First-principles data

ordered InTe<sub>0.25</sub>Se<sub>0.25</sub>S<sub>0.5</sub>, atomically thin sheet, +1% in-plane uniaxial strain perpendicular to the shortest lattice vector / HSE06@PBE / calculated smallest direct gap 2.034 eV
MgCu2 (Fd-3m) / LAK / calculated band gap 0.00 eV [lab value: band gap = 0 eV (metallic, no gap)]
cubic zirconium oxysulfide, +1.5% isotropic strain within the (001) plane / PW91 / calculated smallest direct gap 2.878 eV
ordered In<sub>0.5</sub>Ga<sub>0.5</sub>S<sub>0.25</sub>Se<sub>0.75</sub> (P3m1), at 1 GPa / GW (G0W0@PBE) / calculated band gap 1.37 eV
La<sub>6</sub>CdInC<sub>2</sub> (P4/mmm), +1.6% isotropic strain within the (110) plane / DFT (PBE) / density of states within about 0.2 eV of the Fermi level 0.935 states/eV per atom
TaNb<sub>2</sub>P<sub>3</sub> (P2/m) / DFT (PBEsol) / volume 15.9 Å³ per atom
Ge2SSe3 (C2) / DFT (PBE) / calculated smallest direct gap 1.846 eV
La<sub>2</sub>Ir<sub>2</sub>Ga<sub>3</sub>Sb<sub>3</sub> (Cm), -1% isotropic strain within the (001) plane / DFT (PBE) / density of states within about 0.2 eV of the Fermi level 0.367 states/eV per atom / energy relative to the unstrained cell 2.017 meV/atom / mean in-plane stress, positive in tension -1.274 GPa
NaLaSn2O6 (P4/mmm) / MACE-MPA-0 (machine-learned potential) / volume 13.6 Å³ per atom
SnMoSe<sub>4</sub>, atomically thin sheet, +0.8% in-plane uniaxial strain perpendicular to the shortest lattice vector / PET-OMat-S (machine-learned potential) / energy relative to the unstrained cell 0.392 meV/atom / uniaxial stress, positive in tension 0.412 N/m
SnGePb<sub>3</sub> (R3m) / PET-OMat-S (machine-learned potential) (remark: without LO-TO splitting) / highest zone-center phonon frequency 183 cm⁻¹
GaN (gallium nitride) / PET-MAD-S 1.6 (machine-learned potential) / elastic constant C44 93.83 GPa / Poisson's ratio (Hill average) 0.257 / Vickers hardness (empirical estimate) 16.54 GPa / longitudinal speed of sound in a polycrystal 7.399 km/s / transverse speed of sound in a polycrystal 4.233 km/s / elastic Debye temperature 622.7 K [lab value: C44 = 101 GPa (wurtzite), Poisson's ratio = 0.23 (wurtzite), microindentation hardness = 10.2 GPa (wurtzite), longitudinal speed of sound = 7.799 km/s (single crystal, average of measured single-crystal elastic constants), transverse speed of sound = 4.444 km/s (single crystal, average of measured single-crystal elastic constants), Debye temperature = 600 K (298 K)]
beta-copper(I) chloride / hybrid DFT (HSE06) / calculated smallest direct gap 2.474 eV [lab value: CuCl (zincblende, F-43m): band gap = 3.43 eV (direct, Gamma6-Gamma7)]
Si<sub>6</sub>C (R3m), uniaxial [11-20] strain of -1.5% / PET-OMat-S (machine-learned potential) / volume 17.2 Å³ per atom
ordered Zr<sub>0.25</sub>Ti<sub>0.75</sub>Si (Pm), +1% isotropic strain within the (001) plane / DFT (r2SCAN) / density of states within about 0.2 eV of the Fermi level 0.282 states/eV per atom / energy relative to the unstrained cell 2.507 meV/atom / mean in-plane stress, positive in tension 2.815 GPa
In3Al2P5 (R3m), -1.2% biaxial strain in the (0001) plane / GFN1-xTB (tight binding) / energy relative to the unstrained cell 2.919 meV/atom / mean in-plane stress, positive in tension -1.595 GPa
Sr<sub>6</sub>CN<sub>2</sub>Te (P4/mmm) / DFT (PBEsol) / lowest optical phonon at the zone centre (negative if imaginary) -182.7 cm⁻¹
InAgO (Cmme) / DFT (PBEsol) / formation energy -0.32 eV per atom
Hf<sub>3</sub>Ni<sub>2</sub>Si<sub>3</sub> (Cmcm), +1.6% isotropic strain within the (010) plane / DFT (r2SCAN) / longest distance from Ni to its first shell of neighbours 2.395 Å / strain normal to the (010) plane -1.431 %
CsNbO<sub>3</sub> (cesium niobate) (Amm2) / rSCAN / calculated band gap 4.13 eV
ScAgI<sub>4</sub> (P2/m) / AM05 / calculated smallest direct gap 0.795 eV
InGaN2 (Cm), -4.5% uniaxial strain along [001], other dimensions held / revPBE+D3(BJ) / mean electron effective mass 0.10 electron masses
ordered FeCuIn<sub>0.5</sub>Al<sub>0.5</sub> (P-6m2), at 2.5 GPa / WC / net magnetic moment 0.72 μB per atom
Ga<sub>2</sub>CS (R3m) / PET-MAD-S 1.6 (machine-learned potential) / bulk modulus 94 GPa
sulvanite-type copper niobium sulfide / DFT (r2SCAN) / Poisson's ratio (Hill average) 0.240 / longitudinal speed of sound in a polycrystal 4.382 km/s / transverse speed of sound in a polycrystal 2.562 km/s / elastic Debye temperature 308.3 K
Ge2SbInTe5 (P3m1) / rev-vdW-DF2 / volume 29.6 Å³ per atom
ZrTiO4 (C2/m), -1% biaxial strain in the (001) plane / DFT (PBE) / volume 13.0 Å³ per atom
CsBa2 (P63/mmc) / DFT-LDA / formation energy 0.17 eV per atom
YScO<sub>3</sub> (yttrium scandate) (P3m1), lattice parameters set to LaScO<sub>3</sub> values / rSCAN (remark: doubtful) / hole mass (harmonic mean over directions) 1.250 m_e
FePtNi<sub>2</sub> (P2/m), +2.25% isotropic strain within the (010) plane / WC / net magnetic moment 1.16 μB per atom
FePtPdNi (Pmm2), +2.4% isotropic strain within the (001) plane / MACE-MPA-0 (machine-learned potential) / volume 14.0 Å³ per atom
ordered SnS<sub>0.5</sub>Se<sub>0.5</sub> (Pmm2) / revPBE (remark: doubtful: it includes the strain energy of another functional's geometry) / formation energy -0.35 eV per atom